Computed values

orthorhombic Cs₄Cu₃Ag (Pmm2, #25), ε_biax = +2% in the (001) plane by PET-OMat-S (machine-learned potential) -> lowest optical-branch frequency at the BZ center (negative for an imaginary mode) 19.30 1/cm
tetragonal InAl₄P₅ (I-4, #82) by SevenNet-l3i5 (machine-learned potential) -> lowest optical-branch frequency at the BZ center (negative for an imaginary mode) 104.0 1/cm
LiNi2P2 (I4/mmm), +1.5% biaxial strain in the (001) plane by PET-OMat-S (machine-learned potential) -> lowest optical-branch frequency at the BZ center (negative for an imaginary mode) 138.1 1/cm
triclinic GaBrI₂ (P-1, #2), external pressure of 2 GPa by SevenNet-0+D3(BJ) (machine-learned potential) -> lowest optical-branch frequency at the BZ center (negative for an imaginary mode) 30.39 1/cm
tetragonal Ba₂SeH₂ (I4/mmm, #139) by AM05 -> lowest optical-branch frequency at the BZ center (negative for an imaginary mode) 70.60 1/cm, average high-frequency dielectric constant 5.350, mean long-wavelength refractive index 2.313, signed birefringence (nε − nω) -0.004
trigonal TaNb₅S₆ (P-31m, #162), (0001) biaxial strain, ε∥ = +3%, ε⊥ = 0 by r2SCAN -> lowest optical-branch frequency at the BZ center (negative for an imaginary mode) 54.07 1/cm
rhombohedral In₆WO₁₂ (R-3, #148), uniaxially strained by -3.6% along [0001] by r2SCAN -> lowest optical-branch frequency at the BZ center (negative for an imaginary mode) 88.24 1/cm, average high-frequency dielectric constant 4.795, mean long-wavelength refractive index 2.190, signed birefringence (nε − nω) -0.070
2H-SiC (P63mc), +1.5% shear strain between [1-100] and [11-20] by r2SCAN+D4 -> lowest optical-branch frequency at the BZ center (negative for an imaginary mode) 269.5 1/cm, average high-frequency dielectric constant 6.572, mean long-wavelength refractive index 2.563; vs expt.: unstrained SiC (2H, P63mc): refractive index = 2.6686 (at 500 nm); unstrained SiC (P63mc): electronic permittivity = 6.51 (in the basal plane, long-wavelength limit of Cauchy fit to measured indices)
stannite Cu₂HgGeTe₄ by LDA -> lowest optical-branch frequency at the BZ center (negative for an imaginary mode) 38.99 1/cm
Ag2CdGeTe2Se2 (C2), +1.5% biaxial strain in the (100) plane, other dimensions held by PBEsol -> lowest optical-branch frequency at the BZ center (negative for an imaginary mode) 31.47 1/cm
NbN (I41md), +1.2% biaxial strain in the (001) plane by PBEsol -> lowest optical-branch frequency at the BZ center (negative for an imaginary mode) 218.5 1/cm
Co2Al2Si (P-3m1), -1% uniaxial strain along [0001] by HSE06 -> lowest optical-branch frequency at the BZ center (negative for an imaginary mode) 244.9 1/cm
tetragonal PdSi₂ (I4/mcm, #140) by LDA -> lowest optical-branch frequency at the BZ center (negative for an imaginary mode) 80.18 1/cm
rhombohedral SrTiF₆ (R-3m, #166) by SevenNet-0 (machine-learned potential) -> lowest optical-branch frequency at the BZ center (negative for an imaginary mode) 25.26 1/cm
cubic ZrTe₂ (Fd-3m, #227) by HSE06 -> lowest optical-branch frequency at the BZ center (negative for an imaginary mode) 55.46 1/cm
monoclinic Au₅In (C2/m, #12) by PET-OMat-S (machine-learned potential) -> lowest optical-branch frequency at the BZ center (negative for an imaginary mode) 41.51 1/cm
monoclinic CuAlTe₂ (Pm, #6), external pressure of 0.5 GPa by rVV10 -> lowest optical-branch frequency at the BZ center (negative for an imaginary mode) 29.12 1/cm
tetragonal BaSrCa₂Sb₂O (I4mm, #107), ε_biax = -3.6% in the (001) plane by PBEsol0 -> lowest optical-branch frequency at the BZ center (negative for an imaginary mode) 65.81 1/cm
orthorhombic TaNb₂ (Cmcm, #63) by PET-MAD-S 1.6 (machine-learned potential) -> lowest optical-branch frequency at the BZ center (negative for an imaginary mode) 70.33 1/cm
orthorhombic Al₃N₂P (Imm2, #44) by PBEsol -> lowest optical-branch frequency at the BZ center (negative for an imaginary mode) 178.5 1/cm
monoclinic Cu₂CdSnSeTe₃ (Cm, #8), uniaxially strained by -3% along [010] by PBEsol -> lowest optical-branch frequency at the BZ center (negative for an imaginary mode) 41.44 1/cm
monoclinic Ga₂Al₂PSb₂As (C2, #5) by r2SCAN -> lowest optical-branch frequency at the BZ center (negative for an imaginary mode) 78.24 1/cm
orthorhombic Y₂Ni₂Al (Immm, #71), with the lattice vectors of Er₂Ni₂Al by r2SCAN -> lowest optical-branch frequency at the BZ center (negative for an imaginary mode) 133.9 1/cm
cubic perovskite CsYbCl3 (Pm-3m), +0.8% uniaxial strain along [110] by SG4 -> lowest optical-branch frequency at the BZ center (negative for an imaginary mode) 41.40 1/cm, average high-frequency dielectric constant 2.861, mean long-wavelength refractive index 1.692